Simulation summary

With DFT-PBEsol, we obtain for monoclinic Rb4Pd2As3P in Pm a K_0 of 22 GPa.
Calculations on trigonal Pd9AgAu2 in P-3m1 with EAM (force field) yield a K_0 of 179 GPa.
With PET-OMat-S+D3(BJ) (machine-learned potential), we obtain for Li2Ba2SbAs in P-6m2 a K_0 of 35 GPa.
With SevenNet-0 (machine-learned potential), we obtain for trigonal BeMn3Te4 in P3m1 (remark: not the ground state) a K_0 of 43 GPa.
With DFT-PBEsol, we obtain for cubic ZrIrCuIn in F-43m a K_0 of 170 GPa.
Calculations on tetragonal Cu2CaGeSe4 in I-42m with DFT-PBEsol yield a K_0 of 55 GPa.
With PET-OMat-S+D3(BJ) (machine-learned potential), we obtain for rhombohedral RbIrSe2 in R-3m a K_0 of 59 GPa.
Calculations on monoclinic SnGe5SiC in Pm with GFN1-xTB (tight binding) yield a K_0 of 80 GPa.
Calculations on tetragonal VCuAs in P4/nmm with N12 yield a K_0 of 141 GPa.
With MACE-MPA-0 (machine-learned potential), we obtain for rhombohedral Na2CoSnI6 in R3 a K_0 of 18 GPa.
Calculations on hexagonal YNi3Zn2 in P6/mmm with DFT-PBEsol yield a K_0 of 138 GPa.
With PET-OMat-S (machine-learned potential), we obtain for orthorhombic HfNbC in Fmmm a K_0 of 215 GPa.
Calculations on Mg4Co3PtSb4 in P-43m with DFT-HSE06 yield a K_0 of 100 GPa.
With PET-OMAD-S (machine-learned potential), we obtain for trigonal HfTaNb2C2 in P3m1 a K_0 of 182 GPa.
Calculations on trigonal Sn2GeS3Se3 in P3m1 with rVV10 yield a K_0 of 36 GPa.
Calculations on tetragonal Hf2TaC2N in I4mm with PET-OMAD-S (machine-learned potential) yield a K_0 of 261 GPa.
With DFT-HSE06, we obtain for orthorhombic VWIrNi in Pmmm a K_0 of 301 GPa.
With Stillinger-Weber (force field), we obtain for Hg2Zn3S2Te3 in R3m a K_0 of 66 GPa.
With HSE12, we obtain for monoclinic RbNaTeBr4Cl2 in C2 a K_0 of 9 GPa.
With DFT-PBEsol, we obtain for Ru4Zn3NiP4 in P-43m a K_0 of 194 GPa.
With DFT-HSE06, we obtain for trigonal Pb2NH in P-3m1 a K_0 of 51 GPa.
With DFT (LDA), we obtain for orthorhombic CdHg3Se2Te2 in Cmm2 a K_0 of 55 GPa.
With EAM (force field), we obtain for monoclinic TiTa2W3 in P2/m a K_0 of 220 GPa.
Measurements on SrWO4 (scheelite, I41/a) find a bulk modulus of 63 GPa (powder, ADXRD in diamond-anvil cell). Calculations on monoclinic strontium tungstate in P2/c with PET-OMAD-S (machine-learned potential) yield a K_0 of 84 GPa.
Calculations on monoclinic La3YAl4S12 in Pm with DFT-PBEsol yield a K_0 of 86 GPa.
With GFN1-xTB (tight binding), we obtain for B4P2AsSb in Amm2 a K_0 of 146 GPa.
With rVV10, we obtain for VPtS3Se in P3m1 a K_0 of 45 GPa.
Calculations on monoclinic Pd6AgAu3Sb2 in Cm with DFT-PBEsol yield a K_0 of 162 GPa.
Calculations on Nb6CN5 in Amm2 with PET-MAD-S 1.6 (machine-learned potential) yield a K_0 of 258 GPa.
Calculations on rhombohedral SrSnF6 in R-3 with SevenNet-l3i5 (machine-learned potential) yield a K_0 of 10 GPa.
Calculations on BaLaZn2In2 in P-3m1 with MACE-MPA-0 (machine-learned potential) yield a K_0 of 32 GPa.
Calculations on orthorhombic Ru3Zn2Si in Cmmm with SevenNet-l3i5 (machine-learned potential) yield a K_0 of 196 GPa.